DFT results

SevenNet-0 (machine-learned potential) predicts that Rb3K3Ag2O2 [P-4m2] has a ΔHf of -0.58 eV atom⁻¹.

PBE0 gives 2H-tungsten diselenide [P6_3/mmc] (+1.5% biaxial strain in the (0001) plane) a theoretical lowest direct band-gap energy E_dir of 2.648 eV. As measured, unstrained WSe2 (P63/mmc) has a smallest direct gap of 1.69 eV (0 K, reflectance of the A exciton).